r²SCAN gives GdMgCo₄ (space group F4̄3m, cubic) a mass density of 7.97 g/cm³, an energy relative to competing phases of 18 meV per atom, an E_coh of 4.16 eV/atom and a density of states at the Fermi level of 1.10 per eV per atom. r²SCAN gives RbCuMgS₂ (space group I4̄m2, tetragonal) a theoretical smallest direct gap of 2.13 eV. r2SCAN+rVV10 predicts that Cs₂Rb₂BeP₂ (space group R3̄m, rhombohedral) has a mass density of 3.21 g/cm³, an energy relative to competing phases of 8 meV per atom and an E_coh of 2.53 eV/atom. r2SCAN+D4 predicts that Lu(OH)₂Cl (space group Pnma, orthorhombic) has a mass density of 5.98 g/cm³ and an energy relative to competing phases of -41 meV per atom. GGA-PBE gives Li₂Mg₂Te₃ (space group Immm, orthorhombic) a mass density of 3.60 g/cm³, an energy relative to competing phases of 111 meV per atom and an E_coh of 2.76 eV/atom. r²SCAN predicts that MgCdPt2O6 (space group R3) has a magnetic moment per atom of 0.00 μB/atom. GGA-PBE gives Cr₃N₂H (space group R3̄m, rhombohedral) a mass density of 6.65 g/cm³, an energy relative to competing phases of 42 meV per atom, an E_coh of 4.55 eV/atom and a density of states at the Fermi level of 0.72 per eV per atom. r²SCAN predicts that ZrZn₃ (space group P6₃/mmc, hexagonal) has a heat of formation of -0.32 eV/atom. r²SCAN gives LuScCd (space group P6₃/mmc, hexagonal) a B_0 of 64 GPa. r²SCAN predicts that LuY₂H₄ (space group Immm, orthorhombic) has a theoretical VBM–CBM gap of 0.00 eV. r²SCAN gives Cs₂Ce(PO₄)₂ (space group P3̄m1, trigonal) a magnetic moment per atom of 0.00 μB/atom. Experiment gives TmRhIn (P-62m) a volume of 20.44 Å³/atom (diffraction). GGA-PBE predicts that TmRhIn (space group P6̄2m, hexagonal) has a cell volume per atom of 20.9 Å3/atom. r²SCAN predicts that Zr₆BeSb₂ (space group P6̄2m, hexagonal) has a theoretical VBM–CBM gap of 0.00 eV. r²SCAN gives V₂(PO₄)F (space group I4₁/amd, tetragonal) a mass density of 3.80 g/cm³, an energy relative to competing phases of 54 meV per atom and an E_coh of 5.67 eV/atom. r2SCAN+rVV10 gives Y₂MnS₄ (space group Cmc2₁, orthorhombic) a theoretical smallest direct gap of 1.28 eV. r²SCAN gives BaSrIrH₅ (space group P4/nmm, tetragonal) a mass density of 5.77 g/cm³, an energy relative to competing phases of 11 meV per atom and an E_coh of 3.51 eV/atom. r²SCAN predicts that GdRu4Ge4Sb2 (space group I-42m) has a theoretical VBM–CBM gap of 0.00 eV. r2SCAN+rVV10 predicts that CaVP2Se6 (space group P-31c) has a mass density of 4.24 g/cm³, an energy relative to competing phases of 38 meV per atom and an E_coh of 3.84 eV/atom. HSE gives CsTl₂GaF₆ (space group P2₁/m, monoclinic) a theoretical smallest direct gap of 5.65 eV, a mass density of 6.11 g/cm³ and an energy relative to competing phases of 0 meV per atom. HSE gives SnIF (space group Pnma, orthorhombic) a theoretical VBM–CBM gap of 3.19 eV. HSE gives Li₂H₂SeS (space group Pmc2₁, orthorhombic) a theoretical VBM–CBM gap of 4.15 eV. Experimentally, Cu2CdGeSe4 (I-42m) has a density of 5.45 g/cm³ (α, stannite type). r2SCAN+rVV10 predicts that stannite Cu2CdGeSe4 (space group I-42m) has a mass density of 5.73 g/cm³, an energy relative to competing phases of 2 meV per atom and an E_coh of 3.46 eV/atom. r2SCAN+U predicts that Tl₂CuNiCl₆ (space group P4/mmm, tetragonal) has a largest site-resolved magnetic moment of 1.62 Bohr magnetons, a magnetisation μ_0M of 0.00 T, a spin polarization ratio at the Fermi energy (absolute value) of 0.0 % and an energy of the lowest non-ferromagnetic order relative to the ferromagnetic state of -13.2 meV per magnetic atom. r²SCAN predicts that Sr4Cu3IrO12 (space group Im-3m) has a largest site-resolved magnetic moment of 1.10 Bohr magnetons, a magnetisation μ_0M of 0.00 T, a spin polarization ratio at the Fermi energy (absolute value) of 0.0 % and an energy of the lowest non-ferromagnetic order relative to the ferromagnetic state of -11 meV per magnetic atom. GGA-PBE gives Sc3AlO (space group Pm-3m) a theoretical VBM–CBM gap of 0.00 eV. r²SCAN predicts that Cs₂Mg₄GeSb₂ (space group I4/mmm, tetragonal) has a magnetic moment per atom of 0.00 μB/atom. HSE gives Li₂ZnTiO₄ (space group Pm, monoclinic) a magnetic moment per atom of 0.00 μB/atom. r2SCAN+D4 gives SCl3F3 (space group I-4) a theoretical VBM–CBM gap of 2.94 eV. r²SCAN gives Tl₂W₃Mo₃Te₆ (space group P6̄, hexagonal) a cell volume per atom of 26.9 Å3/atom. r2SCANh gives ZnBeSe2 (space group P-4m2) a theoretical smallest direct gap of 3.61 eV, a mass density of 4.85 g/cm³ and an energy relative to competing phases of 27 meV per atom. HSE predicts that Ta₂O₄TeI (space group Cm, monoclinic) has a theoretical VBM–CBM gap of 0.00 eV. As measured, PuP (Fm-3m) has an ordered moment of 0.75 μB (for Pu) and a saturation moment per atom of 0.25 μB (NaCl type, approximate). r²SCAN gives NaCl-type PuP (remark: the magnetic order is undecided) a largest site-resolved magnetic moment of 4.69 Bohr magnetons, a magnetisation μ_0M of 1.24 T, a spin polarization ratio at the Fermi energy (absolute value) of 99 % and an energy of the lowest non-ferromagnetic order relative to the ferromagnetic state of 3 meV per magnetic atom.